Simulation summary

Compound & Symmetry & Case & Theory & Calculated E$_{gap}$ [eV] & experiment \\
\hline
Sr$_2$H$_4$Se$_3$S & Cm & - & HSE06+D3(BJ) & 3.86 & - \\
Nb-Cr compound Nb$_4$Cr & I4/m & - & HSEsol & 0.00 & - \\
La4GaPS2 & P2/m & on the lattice of Y4GaPS2 & HSE06 hybrid DFT & 0.00 & - \\
tetragonal zircon bismuth orthovanadate & - & +2.25% biaxial (001) strain at constant perpendicular cell length & r2SCAN meta-GGA & 3.11 & - \\
AuBiOTe & Cmme & at 1.5 GPa & HSE06 hybrid DFT & 0.51 & - \\
Li2MgHgF6 & R3 & - & r2SCAN meta-GGA & 3.59 & - \\
barium indium oxide Ba$_3$In$_2$O$_6$ & I4/mmm & under biaxial strain of +1% in the (110) plane & DFT (PBEsol) & 0.93 & unstrained Ba3In2O6 (tetragonal, I4/mmm): band gap 2.8 eV (powder) \\
monoclinic ordered In$_{0.25}$Ga$_{0.25}$Al$_{0.5}$Sb$_{0.5}$As$_{0.5}$ & #8 & under uniaxial strain of +1.2% in the [010] direction & vdW-DF-C09 & 0.22 & - \\